Computed values

1. TiHfPbCaO6 (Pm, no. 6): DFT-r2SCAN (remark: doubtful) hole mass (harmonic mean over directions) 1.614 m_e
2. TiZrPb2O6 (P4/mmm, no. 123): MACE-MPA-0 (machine-learned potential) energy of formation -2.47 eV/atom
3. Al2RhLi (Fm-3m, no. 225), Ge_Al center, site fraction 1/16: BLYP density of states within about 0.4 eV of the Fermi level 0.360 states/eV per atom
4. TaSe2 (P6_3/mmc, no. 194): PBE+D3(BJ) density of states within about 0.2 eV of the Fermi level 0.774 states/eV per atom
5. Mo2WSi6 (C222, no. 21), (001) surface, 13.2 Å thick: DFT-PBEsol surface energy 2.20 J/m2
6. 3R-MoSe2: HSE06@PBE theoretical smallest direct gap 1.963 eV; vs experiment: MoSe2 (P63/mmc): smallest direct gap = 1.42 eV (bulk)
7. PdPtS4, neutral S_Pd center in a sheet, 36-site supercell: DFT-PBEsol theoretical widest gap near the Fermi level 0.699 eV, theoretical gap between filled and empty levels 0.409 eV
8. CoMoSi (F-43m, no. 216): DFT-PBE lowest optical phonon at the zone centre (negative if imaginary) 260.9 cm⁻¹
9. hafnon (HfSiO4), (110) surface, 9.3 Å thick: DFT (LDA) (remark: doubtful: it includes the strain energy of another functional's geometry) surface energy 1.78 J/m2
10. Mo2Se3Te (Cm, no. 8): PET-OMat-S+D3(BJ) (machine-learned potential) (remark: without LO-TO splitting) top optical phonon 336 cm-1
11. α-Ti (P63/mmc), (11-20) surface, 5.9 Å film: DFT-PBE surface energy 1.90 J/m2; vs experiment: Ti (P63/mmc): mean surface energy = 1.7 J/m²
12. InAu (P4/mmm, no. 123), (110) surface, 8.0 Å thick: DFT-r2SCAN (remark: doubtful: it includes the strain energy of another functional's geometry) surface energy 0.45 J/m2
13. zircon-type YAsO4: DFT (LDA) energy of formation -2.60 eV/atom
14. PtMnS4, nanosheet: DFT (LDA) (remark: doubtful: it includes the strain energy of another functional's geometry) energy of formation -0.45 eV/atom
15. CrB-type YGe (Cmcm, no. 63): DFT-PBE density of states within about 0.2 eV of the Fermi level 0.507 states/eV per atom, mean Fermi velocity 4.541 10⁵ m/s
16. beta-tin Si (I41/amd), As substituting for Si, 1 in 32: revPBE (remark: doubtful: it includes the strain energy of another functional's geometry) substitution energy 0.35 eV
17. B2 NiAl, (110) surface, 16.4 Å thick: DFT (LDA) work function 4.81 eV; vs experiment: work function = 4.81 eV (CsCl structure (B2), (110) face, photoemission low-energy cutoff)
18. TiZr3Si4 (Pm, no. 6), Al_Si center (site 2 of 4), site fraction 1/16: DFT-r2SCAN substitution energy 0.71 eV
19. Ge2Sb2S5 (P-3m1, no. 164), nanosheet, number of layers: 1: HSE06@PBE theoretical band gap 0.97 eV
20. SnMg2GeO6 (R3, no. 146): DFT-PBE static permittivity 11.8
21. MoCaBa2O6 (I4/m, no. 87): DFT (LDA) lattice constant a 5.812 Å, lattice constant c 8.336 Å; vs experiment: a = 5.906, c = 8.388 Å (tetragonal tilted double perovskite (a0a0c-), 100 K, synchrotron X-ray powder diffraction)
22. Zn2Co3 (P3m1, no. 156), Al_Co center (site 3 of 6), x_Al = 5.56%: DFT-PBEsol density of states within about 0.4 eV of the Fermi level 0.894 states/eV per atom, spin polarisation near the Fermi level -45.46 %, net spin moment of the cell 22.25 μB, largest spin moment on one atom 1.526 μB
23. ScNbB2 (Pmn21), (100) surface, 4.7 Å film: MACE-MPA-0 (machine-learned potential) surface energy 2.35 J/m2
24. NbZr2Hf2N5 (R3m, no. 160): DFT-PBE density of states within about 0.4 eV of the Fermi level 0.336 states/eV per atom